| Compound | Space group | Functional | Result | experimental value |
|---|---|---|---|---|
| Bi2SiTeO8 | P-1 | r2SCAN | mass density 8.29 g/cc; cohesive energy 4.46 eV/atom | - |
| Ca3SnTe4 | R-3m | HSE06 | calculated minimum direct energy gap 1.92 eV | - |
| cesium lithium iron fluoride (Cs2LiFeF6) | No. 225 | r2SCAN+U | formation enthalpy -2.9 eV/atom | - |
| copper manganese oxide (CuMn2O4) | No. 74 | r2SCAN | calculated bandgap 0.0 eV | - |
| manganese vanadium oxide (Mn4VO5) | No. 12 | r2SCAN+U | signed distance to the hull of all other phases (positive above) 31 meV per atom | - |
| LiCa2Cd intermetallic | No. 225 | r2SCAN | calculated bandgap 0.0 eV | - |
| Na2S2O7 | C2 | PBEsol | cell volume per atom 14 A^3/atom | Na2S2O7 (P-1): volume = 12.47 Å³/atom (diffraction) |
| CuGaTeI | No. 156 | r2SCAN+rVV10 | formation enthalpy -0.3 eV/atom | - |